Computed values

1. RbSnBr3 (rubidium tin bromide) (Pm-3m, #221), at 2 GPa: PET-OMat-S (machine-learned potential) shear modulus (Hill average) 9.97 GPa, Young's modulus (Hill average) 26.69 GPa, elastic constant C11 62.67 GPa, elastic constant C12 9.90 GPa, elastic constant C44 4.48 GPa, Poisson's ratio (Hill average) 0.338
2. HCoSe2 (Cmcm): PET-OMat-S (machine-learned potential) shear modulus (Hill average) 23.02 GPa, Young's modulus (Hill average) 62.78 GPa, Poisson's ratio (Hill average) 0.364, longitudinal speed of sound in a polycrystal 4.463 km/s, transverse speed of sound in a polycrystal 2.066 km/s, elastic Debye temperature 270.7 K
3. HfN3Nb2 (P4/mmm, #123): PET-OMAD-S (machine-learned potential) shear modulus (Hill average) 147.8 GPa, Young's modulus (Hill average) 376.8 GPa, elastic constant C11 472.7 GPa, elastic constant C12 273.9 GPa, elastic constant C13 112.6 GPa, elastic constant C33 564.6 GPa
4. CaZrSi2 (Amm2): MACE-MPA-0 (machine-learned potential) shear modulus (Hill average) 57.52 GPa, Young's modulus (Hill average) 139.5 GPa, Poisson's ratio (Hill average) 0.213, longitudinal speed of sound in a polycrystal 6.350 km/s, transverse speed of sound in a polycrystal 3.835 km/s, elastic Debye temperature 465.8 K
5. cubic strontium stannate (Pm-3m, #221): DFT-PBEsol shear modulus (Hill average) 96.92 GPa, Young's modulus (Hill average) 239.6 GPa, elastic constant C11 308.8 GPa, elastic constant C12 72.71 GPa, elastic constant C44 84.94 GPa
6. cubic perovskite yttrium orthoaluminate: DFT-PBE shear modulus (Hill average) 136.8 GPa, Young's modulus (Hill average) 334.1 GPa, elastic constant C11 365.3 GPa, elastic constant C12 116.9 GPa, elastic constant C44 145.9 GPa
7. ordered Cs0.5Rb0.5AlCl3 (F-43m, #216): PET-OMat-S (machine-learned potential) shear modulus (Hill average) 8.64 GPa, Young's modulus (Hill average) 22.79 GPa, elastic constant C11 35.02 GPa, elastic constant C12 13.91 GPa, elastic constant C44 7.56 GPa, Poisson's ratio (Hill average) 0.319
8. Cu2HfSi4Y (P4mm, #99): PET-MAD-S 1.6 (machine-learned potential) shear modulus (Hill average) 74.35 GPa, Young's modulus (Hill average) 182.5 GPa, elastic constant C11 190.4 GPa, elastic constant C12 65.19 GPa, elastic constant C13 81.18 GPa, elastic constant C33 168.3 GPa
9. wurtzite mercury selenide: Stillinger-Weber (force field) shear modulus (Hill average) 18.83 GPa, Young's modulus (Hill average) 50.37 GPa, elastic constant C11 78.13 GPa, elastic constant C12 40.25 GPa, elastic constant C13 36.44 GPa, elastic constant C33 81.95 GPa [measured: HgSe (F-43m): shear modulus = 14.8 GPa (isotropic average of measured elastic constants)]
10. CoRuSi4 (R-3m, #166): PET-OMat-S (machine-learned potential) shear modulus (Hill average) 44.64 GPa, Young's modulus (Hill average) 122.5 GPa, elastic constant C11 202.6 GPa, elastic constant C12 118.3 GPa, elastic constant C13 143.8 GPa, elastic constant C33 221.3 GPa
11. CdZn3S4 (P3m1): PET-MAD-S 1.6 (machine-learned potential) shear modulus (Hill average) 26.86 GPa, Young's modulus (Hill average) 71.40 GPa, elastic constant C11 105.6 GPa, elastic constant C12 52.47 GPa, elastic constant C13 44.46 GPa, elastic constant C33 134.1 GPa
12. ordered AlAs0.75Sb0.25 (Amm2, #38): PET-OMat-S (machine-learned potential) shear modulus (Hill average) 35.53 GPa, Young's modulus (Hill average) 89.32 GPa, Poisson's ratio (Hill average) 0.257, Vickers hardness (empirical estimate) 5.364 GPa, longitudinal speed of sound in a polycrystal 5.383 km/s, transverse speed of sound in a polycrystal 3.078 km/s
13. NbO8Ti2Zr (C222, #21): SevenNet-l3i5 (machine-learned potential) shear modulus (Hill average) 31.46 GPa, Young's modulus (Hill average) 88.65 GPa
14. NbRu2Ti (Fm-3m, #225): PET-OMAD-S (machine-learned potential) shear modulus (Hill average) 71.28 GPa, Young's modulus (Hill average) 193.4 GPa, elastic constant C11 305.7 GPa, elastic constant C12 184.2 GPa, elastic constant C44 79.30 GPa, Poisson's ratio (Hill average) 0.356
15. C2HfSi (P3m1, #156): PET-OMat-S (machine-learned potential) shear modulus (Hill average) 50.66 GPa, Young's modulus (Hill average) 137.7 GPa, elastic constant C11 286.7 GPa, elastic constant C12 91.89 GPa, elastic constant C13 93.79 GPa, elastic constant C33 342.7 GPa
16. ordered HfRuAs0.5P0.5 (P-6, #174): SevenNet-0 (machine-learned potential) shear modulus (Hill average) 39.25 GPa, Young's modulus (Hill average) 110.5 GPa, elastic constant C11 259.1 GPa, elastic constant C12 169.5 GPa, elastic constant C13 178.8 GPa, elastic constant C33 230.2 GPa